DFT results

Within DFT-r2SCAN, BaRh2B2 [I4/mmm] is found to have an a-axis length of 3.909 Å and a c-axis length of 11.443 Å. In the lab, it shows a = 3.915 Å.
Ti3SiC2 [P63/mmc] (r2SCAN structure) was studied in DFT-PBEsol, where its (ρ₀λ)_a, constant mean free path equals 15.7 ×10⁻¹⁶ Ω m², its (ρ₀λ)_c, constant mean free path equals 15.0 ×10⁻¹⁶ Ω m² and its constant-mean-free-path ρλ (harmonic mean over the three principal axes) equals 15.5 ×10⁻¹⁶ Ω m².
Within PBEsol on r2SCAN geometries, a lithium substitutional on tungsten in WSi$_2$ [I4/mmm] (rich limits set by the pure elements or spontaneous vacancies, ignoring other compounds) (remark: not checked against measurements; may not be converged with the cell's size) is found to have a solution energy of Li under W-rich conditions, relative to bulk Li of 2.16 eV and a solution energy of Li under Si-rich conditions, relative to bulk Li of 0.82 eV.
(1-ethyl-1,4-cyclohexadiene)(ethylbenzene)ruthenium adsorbed on a full inhibitor layer of pyridine (bound by pyridine → C5H4N* + ½ H2; 4.5 per nm²) on bare TiN(100) (1.78 nm² cell) was studied in r2SCAN+rVV10 (remark: its electronic state is in doubt), where its d(H_mol···C_inh), shortest equals 2.54 Å, its vertical distance of the precursor's Ru above the undisturbed layer's highest heavy atom equals 3.2 Å and its total Bader charge of the adsorbed molecule equals 0.01 e.
Within r2SCAN+rVV10//rev-vdW-DF2, the reaction Ru(C2H5)Cp(CO)2* + O* → Ru(C2H4)Cp(CO)2* + OH* on Ru(0001) (remark: the same calculation in rev-vdW-DF2 missed its lab check) is found to have a reaction barrier referenced to the separately adsorbed reactants of 1.72 eV.
adsorbed SiH$_3$SiH$_2$ on Si-terminated Mo$_5$Si$_3$(110) was studied in rev-vdW-DF2 (remark: this method missed its lab check), where its ΔE$_f$ [SiH$_4$(g)/H$_2$(g) reference] equals -1.42 eV.
the gas-phase oxidative addition Ir(MeCp) + HCl → IrH(MeCp)Cl was studied in PBE0-D3(BJ)//ωB97X-D3(BJ) (remark: the same calculation in ωB97M-V missed its lab check on transition metals' reaction enthalpies; strong spin-orbit coupling is left out), where its molar reaction enthalpy Δ$_r$H at T = 298 K equals -348.5 kJ/mol.
Within DFT-HSE06, an O vacancy near the interface of SiO$_2$ on the polar faces of GaN (5.8 Å into the amorphous SiO2 from interface 1, the Ga face, (0001), of GaN against SiO2, at a site bonded to 2 Si, Fermi level at the VBM of GaN, against O2 molecules) (remark: one site in one model; includes a wider rearrangement of the stack; not converged with the cell's size; not checked against measurements) is found to have a ΔE$_f$, charge state +1 of 4.39 eV.